Computed values

- tetragonal CuTi2V (P42/mmc), in the unit cell of Ti2VAu: PET-MAD-S 1.6 (machine-learned potential) lowest optical phonon frequency at Γ (imaginary shown as negative) 113.1 1/cm
- Ta2AlC MAX phase (P63/mmc), -1.2% biaxial strain in the (10-10) plane: PET-OMAD-S (machine-learned potential) strain energy 5.046 meV per atom, mean in-plane stress σ_∥ (positive = tensile) -4.827 GPa
- tetragonal C2CrMoVW (P4mm): r2SCAN (remark: without LO-TO splitting) maximum zone-center phonon frequency (no LO-TO splitting) 642 1/cm
- monoclinic PdPtTl (C2/m): r2SCAN heat of formation -0.1 eV atom⁻¹
- monoclinic N2O2S3 (C2/c), 4 GPa: r²SCAN+D3(BJ)-ATM average volume per atom 14 Å³/atom
- cubic CoGeMnZr (F-43m): r2SCAN electron effective mass 1.53 m0
- monoclinic CsF6InZr (C2): PBEsol heat of formation -3.1 eV atom⁻¹
- orthorhombic IrLa2Ni2 (Immm): PBEsol resistivity ρ at 300 K 65 μΩ cm
- tetragonal ordered Al0.5In0.375Ga0.125 (P4/mmm): PET-OMat-S (machine-learned potential) (remark: doubtful: it relaxed to a cell whose proportions differ from the given one's by over 8%) K_0 51 GPa
- Ge3Se2Te (P21/m): MACE-MPA-0 (machine-learned potential) (remark: doubtful: the cell's symmetry or starting geometry may have kept it from a lower structure) lowest optical phonon frequency at Γ (imaginary shown as negative) -55.49 1/cm
- tetragonal AgAl2Ru3Ti2 (I-4m2): PET-MAD-S 1.6 (machine-learned potential) elastic constant C44 87.78 GPa, ν_H 0.294, v_L (polycrystal) 5.996 km/s, speed of sound (shear waves, polycrystal) 3.238 km/s, Debye characteristic temperature from elastic data 442.6 K
- orthorhombic GeMg2O4 (Imma): rigid-ion Morse (force field) (remark: without LO-TO splitting) maximum zone-center phonon frequency (no LO-TO splitting) 842 1/cm [measured: GeMg2O4 (Fd-3m): highest zone-centre phonon 777 cm⁻¹ (powder, Raman)]
- monoclinic Mg2O4Ti (C2/m), in the unit cell of Mg2HfO4: N12 direction-averaged optical dielectric constant 4.252, n_∞ (orientational average) 2.062 [measured: unstrained Mg2O4Ti (cubic, Fd-3m): refractive index 1.959 (at 589 nm)]
- tetragonal F2FeO2Sr2 (I4/mmm), uniaxial [110] strain of -3.6%, laterally clamped: PBEsol (remark: doubtful) lowest optical phonon frequency at Γ (imaginary shown as negative) 123.9 1/cm
- rhombohedral NOY2 (R-3m): LDA theoretical energy gap 0.0 eV
- trigonal O8SrTiV2 (P-3m1), in the unit cell of SrHfV2O8: HSE06 theoretical energy gap 3.8 eV
- cubic ordered NaCl0.75Br0.25 (Pm-3m): r2SCAN static relative permittivity 6
- triclinic F6HSiTl (P1): PBEsol K_0 11 GPa
- tetragonal Ag2PbTe4Zn (I-42m), 1 GPa: TM density of states within about 0.2 eV of the Fermi energy 0.323 states/eV per atom
- tetragonal Al5Ir4W (P4/mmm): r2SCAN average volume per atom 14 Å³/atom
- tetragonal Ba2MoNZn (P4/mmm): BEEF-vdW density of states within about 0.2 eV of the Fermi energy 0.838 states/eV per atom, spin polarization ratio near the Fermi energy -27.07 %, max. atomic spin moment m_s 1.614 μB
- orthorhombic CoCuPd8 (Cmmm): GAM magnetic moment per atom 0.4 μB per atom
- tetragonal BeMgP4Sn2 (I-42m), in the unit cell of BeMgSn2As4: PBEsol theoretical energy gap 0.4 eV
- Ca2PdGe (Amm2): PET-MAD-S 1.6 (machine-learned potential) heat of formation -0.7 eV atom⁻¹